First-principles data

compound & symmetry & case & theory & remark & result & measured \\
\hline
tetragonal In$_2$ScYN$_4$ & #119 & on the lattice of YScGa2N4 & LMBJ & - & conduction-band effective mass 0.64 m_0 & - \\
cubic MgSr$_3$O & #221 & - & PET-OMat-S (machine-learned potential) & - & V/N 30 Å3/atom & - \\
rhombohedral PdPt$_3$Se$_8$ & #166 & +1.8% shear strain between [11-20] and [0001] & rev-vdW-DF2 & - & average DOS within approximately ±0.4 eV of the Fermi level 0.213 states/eV per atom; strain energy 0.111 meV atom⁻¹; τ 0.085 GPa & - \\
tetragonal Ni$_4$MoHf$_5$ & #123 & on the lattice of Hf5MoRu4 & SevenNet-l3i5 (machine-learned potential) & - & incompressibility 130 GPa & - \\
monoclinic C$_6$H$_{18}$BGaO & #14 & at 2 GPa & rVV10 & - & V/N 7 Å3/atom & C6H18BGaO (P21/c) at ambient pressure: volume = 9.26 Å³/atom (190 K, diffraction) \\
rhombohedral VBiCl$_6$ & #148 & - & LDA & - & average DOS within approximately ±0.2 eV of the Fermi level 0.733 states/eV per atom; spin polarisation in the vicinity of the Fermi level 100 %; largest atomic spin magnetic moment 1.745 Bohr magnetons & - \\
tetragonal ZnPt$_4$Mn & #123 & - & PET-OMat-S (machine-learned potential) & not the ground state & incompressibility 177 GPa & - \\
orthorhombic AgCNSe & #58 & - & rMGGAC & - & theoretical energy gap 2.8 eV & - \\
InGaBi2 & R3m & - & r2SCAN & - & V/N 35 Å3/atom & - \\
TiMnSb & P4/nmm & - & LDA & doubtful: it includes the strain energy of another functional's geometry & formation energy from the elements -0.3 eV atom⁻¹ & - \\
tetragonal AlCuO$_2$ & #122 & - & LDA & - & V/N 10 Å3/atom & AlCuO2 (R-3m): volume = 10.04 Å³/atom (diffraction) \\
tetragonal Zn$_5$Hg$_2$S$_7$ & #119 & -3% biaxial strain in the (001) plane, other dimensions held & N12 & - & theoretical energy gap 1.2 eV & - \\
trigonal Cd$_5$BeS$_2$Te$_4$ & #156 & - & PET-OMat-S (machine-learned potential) & - & incompressibility 41 GPa & - \\
tetragonal AlYO$_2$S & #99 & -3.6% biaxial strain in the (001) plane, other dimensions held & PBE0 & - & theoretical energy gap 5.6 eV & - \\
delafossite InCuO$_2$ & - & +4.5% shear strain between [1-100] and [11-20] & r2SCAN & doubtful & m$_h$* (harmonic average over directions) 2.197 m_0 & - \\
tetragonal GeTi$_2$C$_2$Sn & #119 & - & PBEsol & - & formation energy from the elements 0.4 eV atom⁻¹ & - \\